Computed values

hybrid DFT (HSE06) predicts that orthorhombic Gd2OSe2 in Pnma has a calculated band gap of 2.31 eV.
GFN1-xTB (tight binding) gives trigonal W4S7Se in P3m1 (under uniaxial strain of -1% in the [11-20] direction) (remark: doubtful: it relaxed to a cell whose proportions differ from the given one's by over 8%) a calculated band gap of 1.33 eV.
WC gives cubic Cs2LiSbI6 in Fm-3m (at 3 gigapascals) a calculated band gap of 1.49 eV.
DFT-PBEsol predicts that cubic HfIn3N4 (hafnium indium nitride) in Pm-3m has a calculated band gap of 0.00 eV.
DFT (r2SCAN) predicts that rhombohedral intermetallic Au4GaSn in R3 has a calculated band gap of 0.00 eV.
HSE06@PBE gives trigonal Mg3CdZn2Te6 (magnesium cadmium zinc telluride) in P3m1 a calculated band gap of 1.78 eV.
WC predicts that PtPdTe2S2 in P2/m has a calculated band gap of 0.00 eV.
DFT-PBE gives rhombohedral HfZr2Nb2O10 (hafnium zirconium niobium oxide) in R-3m ((0001) biaxial strain, ε = +1%) a calculated band gap of 0.00 eV.
Experiment gives MgTe (phase not stated) a band gap of 3.49 eV. HSE06@PBE predicts that MgTe in P63mc has a calculated band gap of 3.11 eV.
In experiments on unstrained ZrO2 (phase not stated), the band gap is 5.8 eV (indirect). vdW-DF-cx gives orthorhombic ZrO2 (zirconium oxide) in Pca2_1 (biaxially strained by +2% in the (001) plane, cell otherwise fixed) a calculated band gap of 3.85 eV.
revPBE predicts that trigonal YAl3Ga2N6 (yttrium aluminum gallium nitride) in P3m1 ((0001) biaxial strain, ε = -3.6%) has a calculated band gap of 0.00 eV.
WC predicts that TiGeO4 in Cmmm has a calculated band gap of 1.15 eV.
DFT-PBE gives Sn2Ge3Si3 in Pm (+1.2% biaxial strain in the (001) plane) a calculated band gap of 0.00 eV.
DFT-PBEsol predicts that Ba2LaSbO6 in C2/m (at 12 GPa) has a calculated band gap of 4.47 eV.
r²SCAN0 gives rhombohedral La4HfTi3O14 (lanthanum hafnium titanium oxide) in R-3m ((0001) biaxial strain, ε = -3.6%) a calculated band gap of 5.62 eV.
DFT-PBE predicts that orthorhombic Rb2MnTe2 (rubidium manganese telluride) in Ibam has a calculated band gap of 0.97 eV.
HSE06@PBE gives alpha-LiAlO2 in R-3m (-0.5% uniaxial strain along [0001]) a calculated band gap of 8.03 eV.
Measurements on Cu2Sb (P4/nmm) find a band gap of 0 eV (a metal, no gap). DFT (LDA) gives cuprostibite (Cu2Sb) a calculated band gap of 0.00 eV.
PBE+U gives CdZn3S2Se2 in Cmm2 a calculated band gap of 1.36 eV.
PBEsol+U predicts that trigonal PbZnS2 (lead zinc sulfide) in P3m1 has a calculated band gap of 0.69 eV.
hybrid DFT (HSE06) gives a sheet of MoS2 a calculated band gap of 2.31 eV.
DFT (LDA) predicts that tetragonal Ca4PI5 in I4/mmm (at the lattice parameters of Ca4AsI5) has a calculated band gap of 1.90 eV.
HSE03 predicts that orthorhombic MoCr2Ge6 (molybdenum chromium germanide) in C222 (at the lattice parameters of MoCr2Si6) has a calculated band gap of 0.86 eV.
In experiments on unstrained As (amorphous), the band gap is 1.18 eV (300 K). PBE+D4 predicts that gray As (under uniaxial strain of -1.2% in the [1-100] direction) has a calculated band gap of 0.00 eV.